Within HSE06, orthorhombic MgGa2SiN4 (Pmn21, orthorhombic) is found to have a calculated band gap of 4.30 eV.
Experiment gives GeTe (Fm-3m) a volume of 27.27 Å³/atom (diffraction). β-GeTe was studied in HSEsol, where its volume equals 25.6 Å³ per atom.
Within HSE06, CuTi6N4 (Cmcm) is found to have a calculated band gap of 0.00 eV.
Within r2SCAN, orthorhombic K2CrO3 (Cmc21, orthorhombic) is found to have a volume of 18.1 Å³ per atom.
A (111)-oriented surface of tetragonal Nb4CuSi (P4/mcc, tetragonal) was studied in r2SCAN, where its surface energy equals 2.48 J/m².
The (110) surface of Ta3Ge (P42/n) was studied in r²SCAN+rVV10, where its work function equals 3.82 eV.
YNi3Ge2 (C2/m) was studied in r2SCAN, where its formation energy equals -0.62 eV per atom.
La3NS3 (Pnma) was studied in the study of doping limits (r²SCAN, against HSE06's band edges), where its n-type doping limit below the conduction-band bottom equals -0.78 eV, its p-type doping limit above the valence-band top equals 1.38 eV and its lower doping limit equals -0.78 eV.
Within HSE06, rhombohedral ordered CdTe0.25S0.75 (R3m, rhombohedral) is found to have a calculated least direct gap of 0.67 eV and a calculated band gap with spin-orbit coupling of 0.36 eV.
Experimentally, KCaI3 (Cmcm) has a density of 3.81 g/cm³. orthorhombic KCaI3 (Cmcm, orthorhombic) was studied in r2SCAN, where its density equals 3.75 g/cm³, its energy above competing phases equals -2 meV/atom and its cohesive energy equals 3.15 eV/atom.
As measured, GaAs (F-43m) has a density of 5.3 g/cm³ (cubic, single crystal) and a cohesive energy of 3.26 eV per atom (bulk 3D crystal). ZB GaAs was studied in r²SCAN+rVV10, where its density equals 5.34 g/cm³, its energy above competing phases equals -441 meV/atom and its cohesive energy equals 3.49 eV/atom.
monoclinic CuGe2As3 (Cc, monoclinic) was studied in PBEsol, where its net magnetic moment equals 0.00 μB per atom.
Experiment gives Cu2SnS3 (Cc) a volume of 20.06 Å³/atom (293 K, diffraction). Within B3LYP, monoclinic Cu2SnS3 (Cc, monoclinic) is found to have a volume of 21.5 Å³ per atom.
A dilute Sn dopant in cubic Y16Rh15Sn (Fm-3m, cubic) was studied in r2SCAN (remark: with the Sn on Y), where its heat of solution of the dopant equals -0.62 eV, its heat of solution of the dopant at saturation equals 0.48 eV, its change of volume by one atom of the dopant equals -7.9 Å³ and its binding energy of the dopant with a vacancy equals 0.20 eV.
Measurements on CuInS1.5Se0.5 (alloy, I-42d) find a band gap of 1.3 eV (film, spray pyrolysis). monoclinic Cu2In2SeS3 (C2, monoclinic) was studied in an optimally tuned hybrid with spin-orbit coupling, where its calculated band gap equals 1.30 eV.
Within r2SCAN, orthorhombic Sc6Cd5Al (Cmmm, orthorhombic) is found to have a formation energy of -0.35 eV per atom.
Pb15Zr16NbO48 (P1) was studied in r2SCAN, where its volume equals 14.6 Å³ per atom.
Within r2SCAN, MnRh5Zn6 (Immm) is found to have a volume of 13.5 Å³ per atom.
orthorhombic Ni2NbBO6 (Pnma, orthorhombic) was studied in r²SCAN+U, where its net magnetic moment equals 0.00 μB per atom.
tetragonal RbAu2Bi4 (P42/mnm, tetragonal) was studied in r²SCAN+rVV10, where its volume equals 29.5 Å³ per atom.
Within r²SCAN+rVV10, the (0001) surface of Ba2PtCu (R3m) is found to have a surface energy of 0.26 J/m².
orthorhombic Sc3GeSe2 (Immm, orthorhombic) was studied in r2SCAN, where its mean surface energy of the equilibrium shape equals 0.69 J/m², its flatness of the equilibrium shape equals 1.041, its elongation of the equilibrium shape equals 1.02, its sphericity of the equilibrium shape equals 0.82 and its formation energy of a 5 nm particle equals -1.474 eV per atom.
In experiments on Mg2Sn (Fm-3m), the formation enthalpy is -19.25 kcal/mol (298 K). Within r2SCAN, cubic Mg2Sn is found to have a formation energy of -0.26 eV per atom.
A (100)-oriented surface of L21 Ru2NbAl was studied in r2SCAN, where its surface energy equals 3.13 J/m².